rock salt cadmium monosulfide by HSE06 => volume 20 Å³ per atom [observed: CdS (F-43m): volume = 24.81 Å³/atom (diffraction)]
CdHg₄Se₂Te₃ (Cm) by PET-MAD-S 1.6 (machine-learned potential) => volume 33 Å³ per atom
Ag₄Ge₂S₄TeSe (Cm) by PET-OMat-S (machine-learned potential) => volume 25 Å³ per atom
Co₄Cu (I4/m) by PBEsol => volume 11 Å³ per atom
SrCaPd₂O₆ (Amm2) by LDA => volume 11 Å³ per atom
Au₃Cu₂Zn₃ (P6̄2m) by PET-OMat-S (machine-learned potential) => volume 16 Å³ per atom
La₂ZnVO₆ (R3̄) by PET-OMat-S (machine-learned potential) => volume 12 Å³ per atom
Nb₂WSi₂ (P4/mbm) by HISS+SOC => volume 15 Å³ per atom
Sc₂Rh₄Ag₂B (I4/mmm) by MACE-MPA-0 (machine-learned potential) => volume 15 Å³ per atom
BaSrNCl (R3m) by r2SCAN+D4+SOC => volume 25 Å³ per atom
Ca4H7F (P-43m) by TM => volume 13 Å³ per atom
MgYPt₂Si₂ (P3̄m1) by PBEsol => volume 17 Å³ per atom
Sr₂CdPAs (Cmc2₁) by SevenNet-0 (machine-learned potential) => volume 29 Å³ per atom
Co₃IrGa₄ (Pmmm) by PET-OMat-S (machine-learned potential) => volume 13 Å³ per atom
InAl₅N₅As (Cm) by PET-OMat-S (machine-learned potential) => volume 13 Å³ per atom
W₃Pd (Pm3̄n) by PET-OMat-S (machine-learned potential) => volume 16 Å³ per atom
Sr₂Mg₂ZnAu₃Ga₄ (Cm) by PBEsol => volume 21 Å³ per atom
YZrTiNi₉ (R3m) by PBEsol => volume 13 Å³ per atom
Pd₅Se (C2/m) by r2SCAN+D3(BJ) => volume 15 Å³ per atom
Co3Cu (Pmmn) by EAM (force field) => volume 11 Å³ per atom
LiBa2Sr2Bi3O12 (Fmmm) by PBEsol => volume 15 Å³ per atom
MgAg₂SiTe₄ (I4̄2m) by PBEsol => volume 30 Å³ per atom
Hf₃Co₂Ge₃ (Cmcm) by SOGGA => volume 15 Å³ per atom
TlCrO₂Cl₂ (Pmm2) by vdW-DF2 => volume 20 Å³ per atom
Cu8Te3SeS4 (P1) by PBEsol => volume 19 Å³ per atom
hexagonal YGaO₃ (P6₃cm) by MACE-MPA-0 (machine-learned potential) => volume 13 Å³ per atom
ZrAuIn₂ (P4/mmm) by SOGGA => volume 20 Å³ per atom
Y5Bi4Te (I4/m) by PBEsol => volume 30 Å³ per atom
Zr₂Zn₃Al₃ (Pmmm) by PBEsol => volume 16 Å³ per atom
HgS (P42/mnm) by TM => volume 27 Å³ per atom [observed: HgS (F-43m): volume = 25.05 Å³/atom (diffraction)]
BaCaCdAs₂ (Cmc2₁) by r2SCAN => volume 28 Å³ per atom
Cr (Pm-3n) by ADP (force field) => volume 13 Å³ per atom [observed: Cr (Im-3m): volume = 11.99 Å³/atom (diffraction)]